DFT results

compound & space group & functional & calculated bandgap [eV] & experiment \\
\hline
monoclinic Al4GeO8 & C2/m & hybrid DFT (HSE06) & 5.95 & - \\
triclinic Na2GeS3 & P-1 & hybrid DFT (HSE06) & 3.39 & - \\
Gd3ONSe2 & C2/m & DFT (r2SCAN) & 2.23 & - \\
hexagonal BiSc2Se & P6_3/mmc & DFT (r2SCAN) & 0.00 & - \\
orthorhombic PtGe2 & Pnnm & DFT (LDA) & 0.00 & band gap 0 eV (metallic, no gap) \\
orthorhombic TaTlSe3 & Pnma & hybrid DFT (HSE06) & 0.63 & - \\
Sc2Ni3B6 & Cmmm & DFT (r2SCAN) & 0.00 & - \\
PbHfS3 & Pnma & DD-RSH-CAM with spin-orbit coupling & 1.69 & - \\
triclinic TiAgF6 & P-1 & hybrid DFT (HSE06) & 3.05 & - \\
monoclinic Sn3Ca2O8 & C2/m & DD-r2SCANH with spin-orbit coupling & 5.76 & - \\
orthorhombic TaCu2RbSe4 & Ama2 & DD-RSH-CAM with spin-orbit coupling & 3.19 & - \\
rhombohedral GaScZnO4 & R3m & DD-r2SCANH with spin-orbit coupling & 5.24 & - \\
Fe2(SO4)3 & R-3 & r2SCAN+U & 2.58 & - \\
monoclinic RhSc5 & C2/m & DFT (PBEsol) & 0.00 & - \\
monoclinic VSbO5 & Cc & DD-r2SCANH with spin-orbit coupling & 4.49 & - \\
monoclinic MnLa3LiO7 & P2_1/m & hybrid DFT (HSE06) & 4.33 & - \\
monoclinic In4HgTe3 & P2/c & r2SCAN+rVV10 & 0.00 & - \\
Sc2S & P4/nmm & DFT (r2SCAN) & 0.00 & - \\
perovskite SrHfS3 & Pnma & hybrid DFT (HSE06) & 2.31 & - \\
B-type Lu2O3 & - & G0W0 with spin-orbit coupling & 6.21 & Lu2O3 (Ia-3): band gap 5.5 eV (optical edge) \\
ZnGeAsP & Cc & hybrid DFT (HSE06) & 1.61 & - \\
γ-TaON & - & DD-RSH-CAM with spin-orbit coupling & 3.86 & optical gap 2.15 eV (roughly, at an unstated temperature) \\
monoclinic SnRhBa & P2_1/c & DFT (r2SCAN) & 0.00 & - \\
rhombohedral PdIr2Sc4 & R-3m & DFT (r2SCAN) & 0.00 & - \\
Ag2GeSeS2 & Cc & TASK & 1.16 & - \\
monoclinic ScKP4O12 & C2/c & hybrid DFT (HSE06) & 6.64 & - \\
monoclinic IrNi5 & C2/m & DFT (r2SCAN) & 0.00 & - \\
rhombohedral Re4As6Se3 & R3m & hybrid DFT (HSE06) & 0.00 & - \\
monoclinic AgLa4Te3 & P2/c & DFT (r2SCAN) & 0.00 & - \\
Ti3SnN2 & P63/mmc & DFT (r2SCAN) & 0.00 & - \\
orthorhombic YAs5O14 & Pnma & hybrid DFT (HSE06) & 4.89 & - \\
monoclinic TiCu2Se3 & C2/m & an optimally tuned hybrid with spin-orbit coupling & 0.98 & - \\